At the HSE06 hybrid DFT level, Ca2SnGeN4 (space group Pmn2_1, no. 31) shows a calculated E_g of 2.10 eV.
At the r2SCAN meta-GGA level, TiMo11 (space group Cmmm) shows a calculated E_g of 0.00 eV.
According to HSE06 hybrid DFT, NaAuC2 (sodium gold carbide) (space group P4/mmm, no. 123) has a calculated E_g of 1.79 eV.
According to HSE06 hybrid DFT, UCl3·7H2O (space group P-1, no. 2) has a calculated E_g of 2.79 eV.
According to HSE06 hybrid DFT, NaIn2F7 (sodium indium fluoride) (space group Cmmm, no. 65) has a calculated E_g of 6.04 eV.
According to HSE06 hybrid DFT, SrLaO2(O2) (space group Cm) has a calculated E_g of 1.76 eV.
According to HSE06 hybrid DFT, IrP3O9 (space group Cc, no. 9) has a calculated E_g of 4.32 eV.
At the HSE06 hybrid DFT level, Cs2KAs (cesium potassium arsenide) (space group P6_3/mmc, no. 194) shows a calculated E_g of 0.68 eV.
According to r2SCAN meta-GGA, HfMnGe (hafnium manganese germanide) (space group Pnma, no. 62) has a calculated E_g of 0.00 eV.
At the HSE06 hybrid DFT level, KCuHfS3 (potassium copper hafnium sulfide) (space group Cmcm, no. 63) shows a calculated E_g of 1.64 eV. In the lab, KCuHfS3 (Cmcm) shows a band gap of 1.7 eV (powder, diffuse reflectance).
According to HSE06 hybrid DFT, Sm2MgGe2 (samarium magnesium germanide) (space group P4/mbm, no. 127) (remark: 4f levels left out) has a calculated E_g of 0.00 eV.
According to r2SCAN meta-GGA, Mg3Ru5P4 (magnesium ruthenium phosphide) (space group Pm, no. 6) has a calculated E_g of 0.00 eV.
According to HSE06 hybrid DFT, Na4CeO4 (sodium cerium oxide) (space group C2/m, no. 12) has a calculated E_g of 3.82 eV.
At the r2SCAN meta-GGA level, La2Co2In intermetallic (space group Immm, no. 71) shows a calculated E_g of 0.00 eV.
At the HSE06 hybrid DFT level, Cs2KNp2S7 (cesium potassium neptunium sulfide) (space group I4/mmm, no. 139) shows a calculated E_g of 0.00 eV.
At the HSE06 hybrid DFT level, Sr3LaTi4O12 (strontium lanthanum titanium oxide) (space group Amm2, no. 38) shows a calculated E_g of 0.00 eV.
According to r2SCAN meta-GGA, Chevrel phase LuMo6S8 has a calculated E_g of 0.00 eV. When it is measured, the band gap is 0 eV (PbMo6S8 type, a metal, no gap).
At the HSE06 hybrid DFT level, Ra2AmWO6 (radium americium tungsten oxide) (space group Fm-3m, no. 225) shows a calculated E_g of 0.08 eV.
At the HSE06 hybrid DFT level, orthorhombic CuTa2O6 (space group Pmmm) shows a calculated E_g of 3.22 eV. Experimentally, CuTa2O6 (phase not stated) has a band gap of 2.4 eV.
According to HSE06 hybrid DFT, CH6N5NaO3 (space group C2/c) has a calculated E_g of 5.01 eV.
At the HSE06 hybrid DFT level, SrBi2SnS6 (strontium bismuth tin sulfide) (space group R3, no. 146) shows a calculated E_g of 1.73 eV.
At the GW (G0W0@r2SCAN) level, brannerite-type MgV2O6 (space group C2/m, no. 12) shows a calculated E_g of 4.53 eV.
At the HSE06 hybrid DFT level, Li2ZnSnS4 (lithium zinc tin sulfide) (space group Pc, no. 7) shows a calculated E_g of 3.37 eV. In experiments on it, the band gap is 2.87 eV (powder, diffuse reflectance).
According to HSE06 hybrid DFT, Tl4VBr7 (thallium vanadium bromide) (space group C2/m, no. 12) has a calculated E_g of 1.61 eV.